Simulation summary

With HSEsol, we obtain for cubic SnTiNi2 in #225 a lattice constant a of 5.999 Å. In the lab, SnTiNi2 (Fm-3m) shows a = 6.09 Å. With r2SCANh, we obtain for MnP-type PtGe in Pnma a lattice constant a of 5.790 Å, a lattice constant b of 3.668 Å and a lattice constant c of 6.126 Å. In experiments on PtGe (Pnma), a = 5.75, b = 3.72, c = 6.11 Å (powder, X-ray diffraction, on the paper's own axes). Calculations on Cs2HgCl4 in Pnma with revPBE yield a lattice constant a of 10.289 Å, a lattice constant b of 8.200 Å and a lattice constant c of 14.722 Å. As measured, Cs2HgCl4 (Pnma) has a = 9.773, b = 7.528, c = 13.373 Å (diffraction, on the paper's own axes). Calculations on orthorhombic ZnCs2Ge3Se8 in #19 with vdW-DF2 yield a lattice constant a of 7.882 Å, a lattice constant b of 13.101 Å and a lattice constant c of 18.448 Å. When it is measured, a = 7.576, b = 12.619, c = 17.654 Å (293 K, diffraction, on the paper's own axes). With r2SCANh, we obtain for gamma AlTi a lattice constant a of 2.813 Å and a lattice constant c of 4.105 Å. Experiment gives AlTi (tetragonal P4/mmm) a = 2.831, c = 4.067 Å (phase in multiphase Ta-doped Ti-Al alloy, XRD Rietveld refinement). With LAK, we obtain for cubic SrN2O6 in #205 a lattice constant a of 7.748 Å. In experiments on it, a = 7.822 Å (173 K, diffraction). With BLYP, we obtain for xenotime YPO4 in #141 a lattice constant a of 7.026 Å and a lattice constant c of 6.110 Å. In experiments on it, a = 6.89, c = 6.04 Å (xenotime, natural mineral). With rev-vdW-DF2, we obtain for 1T-CrTe2 a lattice constant a of 3.803 Å and a lattice constant c of 6.069 Å. In experiments on it, a = 3.796, c = 6.026 Å (1.6 K, neutron powder diffraction). Calculations on AlB2-type MnB2 in P6/mmm with r2SCANh yield a lattice constant a of 3.020 Å and a lattice constant c of 3.095 Å. In the lab, it shows a = 3.009, c = 3.037 Å (hexagonal). Calculations on AuTeI in P21/c with LAK yield a lattice constant a of 7.726 Å, a lattice constant b of 8.004 Å, a lattice constant c of 7.463 Å and a cell angle β of 106.92 degrees. Measurements on AuTeI (P21/c) find a = 7.313, b = 7.624, c = 7.255 Å (crystal structure determination, on the paper's own axes). With GGA-PBEsol, we obtain for cubic NaI in #225 a lattice constant a of 6.405 Å. Measurements on it find a = 6.462 Å (NaCl structure). With GGA-PBE, we obtain for Cu12Sb4S13 in I-43m a lattice constant a of 10.393 Å. In the lab, it shows a = 10.329 Å (X-ray diffraction). Calculations on Al2MnO4 spinel with HSE yield a lattice constant a of 8.192 Å. In experiments on Al2MnO4 (Fd-3m), a = 8.258 Å (galaxite, spinel, 298 K, X-ray diffraction). Calculations on cubic Fe2GeO4 in #227 with HSE06+D3 (remark: D3 may have made this false) yield a lattice constant a of 8.373 Å. Measurements on it find a = 8.411 Å (spinel, normal spinel). With revTPSS, we obtain for Cs3Bi2Br9 in P-3m1 a lattice constant a of 8.134 Å and a lattice constant c of 10.020 Å. When it is measured, a = 7.967, c = 9.842 Å (layered vacancy-ordered perovskite, 300 K, powder XRD). With BLYP, we obtain for wolframite-type MgWO4 in P2/c a lattice constant a of 4.762 Å, a lattice constant b of 5.814 Å, a lattice constant c of 5.014 Å and a cell angle β of 90.63 degrees. Experimentally, it has a = 4.686, b = 5.674, c = 4.927 Å (powder XRD, on the paper's own axes). Calculations on Cr7C3 in Pnma with vdW-DF2 yield a lattice constant a of 4.620 Å, a lattice constant b of 6.970 Å and a lattice constant c of 12.338 Å. In the lab, Cr7C3 (Pnma) shows a = 4.526, b = 7.01, c = 12.142 Å (diffraction, on the paper's own axes). With r2SCAN+D4, we obtain for ZrPt in Cmcm a lattice constant a of 3.431 Å, a lattice constant b of 10.377 Å and a lattice constant c of 4.275 Å. With optB88-vdW, we obtain for perovskite KZnF3 in Pm-3m a lattice constant a of 4.082 Å. As measured, it has a = 4.056 Å. Calculations on tetragonal ThOSe in #129 with HSE06+D3 yield a lattice constant a of 3.980 Å and a lattice constant c of 6.942 Å. In the lab, it shows a = 4.038, c = 7.019 Å (PbFCl type, X-ray diffraction). Calculations on half-Heusler CoZrSb with RPBE yield a lattice constant a of 6.140 Å. Measurements on it find a = 6.068 Å (half-Heusler). Calculations on cubic SnIrMn in #216 with revPBE+D3 yield a lattice constant a of 6.072 Å. In experiments on SnIrMn (F-43m), a = 6.182 Å (diffraction). With AM05, we obtain for L12 Rh3Nb a lattice constant a of 3.839 Å. Measurements on it find a = 3.865 Å (L1_2). Calculations on rhombohedral CsIO3 in #160 with r2SCAN+D3 yield a lattice constant a of 6.581 Å and a lattice constant c of 8.024 Å. Experimentally, CsIO3 (R3m) has a = 6.605, c = 8.087 Å (296 K, diffraction). Calculations on L21 AlMnCu2 with GGA-PBEsol yield a lattice constant a of 5.842 Å. As measured, AlMnCu2 (Fm-3m) has a = 5.947 Å (Heusler (AlMnCu2 type), polycrystal, melt-spun ribbon, X-ray diffraction). With r2SCAN+D3, we obtain for Sm2Mn3Sb4S12 in C2/m (remark: D3 may have made this false) a lattice constant a of 19.826 Å, a lattice constant b of 3.846 Å, a lattice constant c of 14.760 Å and a cell angle β of 126.68 degrees. Calculations on hexagonal AlYO3 in #194 with HSE06+D3 yield a lattice constant a of 3.424 Å and a lattice constant c of 11.276 Å. In experiments on AlYO3 (P63/mmc), a = 3.68, c = 10.52 Å ((1,0)-type). With r2SCAN+D3, we obtain for monoclinic CuP2 in #14 a lattice constant a of 5.738 Å, a lattice constant b of 4.758 Å, a lattice constant c of 7.453 Å and a cell angle β of 112.69 degrees. In experiments on CuP2 (P21/c), a = 5.8, b = 4.806, c = 7.526 Å (X-ray diffraction, on the paper's own axes). With optB86b-vdW, we obtain for ScCl3 in R-3 a lattice constant a of 6.335 Å and a lattice constant c of 17.593 Å. In experiments on ScCl3 (R-3), a = 6.384, c = 17.78 Å (BiI3 type). Calculations on cubic InPd in #221 with r2SCAN+D4 yield a lattice constant a of 3.257 Å. Experimentally, InPd (Pm-3m) has a = 3.22 Å (CsCl type). With optB86b-vdW, we obtain for ScPd in Pm-3m a lattice constant a of 3.283 Å. When ScPd (Pm-3m) is measured, a = 3.283 Å (experimental lattice constant quoted from earlier work). Calculations on HoNiSb in F-43m with GGA-PBEsol yield a lattice constant a of 6.235 Å. In the lab, it shows a = 6.29 Å (diffraction).